Computed values

HSE06+D3 run on InSb3S6 (space group Cmc2_1) finished: enthalpy of formation = -0.30 eV/atom
DFT (r2SCAN) run on Cu6Ge (space group R-3m), (21-37) surface finished: surface formation energy = 1.35 J/m^2
r²SCAN+rVV10 run on Be2TeSe (space group P-4m2) finished: net magnetization = 0.00 Bohr magnetons per atom
DD-r²SCANH with spin-orbit coupling run on Ga10Ge2O19 (space group P1) finished: computed Eg = 5.45 eV
r²SCAN+U run on O1-nickel(IV) oxide, spin polarization neglected finished: mass density = 4.89 g/cm³
r²SCAN+rVV10, with faces that a learned potential relaxed and DFT didn't run on Ti5Cu3 intermetallic (space group P4/mmm) finished: formation energy of a 5 nm nanoparticle from MLIP-relaxed slabs (no DFT relaxation) = 0.161 eV/atom
r²SCAN+rVV10 run on ThRh3C (space group Pm-3m) finished: volume per atom = 15.1 Å³/atom
HSE06+D3 run on BiSe2 (space group C2/m), neutral Se vacancy finished: M_tot(with vacancy) − M_tot(pristine) = 0.00 μB
r²SCAN+rVV10 run on K2SiSe4 (space group C2/m) finished: mass density = 3.35 g/cm³, signed distance to the hull of all other phases (positive above) = 16 meV per atom, cohesive energy Ec = 3.47 eV/atom
r²SCAN+rVV10 run on La2Te (lanthanum telluride) (space group R-3m), (0001) slab finished: surface formation energy = 0.72 J/m^2
DFT (r2SCAN) run on Y2Ir5B4 (yttrium iridium boride) (space group Fmmm), (011) slab finished: surface formation energy = 2.09 J/m^2
DFT (r2SCAN) run on LaY3S6 (lanthanum yttrium sulfide) (space group P2_1/m), (30-1) slab finished: ionization potential = 6.23 eV
DFT (r2SCAN) run on potassium tetraselenoantimonate (K3SbSe4) (space group R3c) finished: volume per atom = 32.7 Å³/atom [lab value: volume 31.74 Å³/atom (diffraction)]
DFT (r2SCAN) run on Y6Bi17FeO36 (yttrium bismuth iron oxide) (space group P1), (110) slab (remark: may be polar) finished: surface formation energy = 0.49 J/m^2
PET-MAD, by heating in classical dynamics run on NaPt3Si2 (sodium platinum silicide) (space group Imm2), temperature: 1200 finished: Ts (first symmetry-changing transition of the MD-averaged structure, universal ML potential) = 338 K
HSE06+D3 run on InSiSe3 (space group R-3) finished: computed Eg = 1.74 eV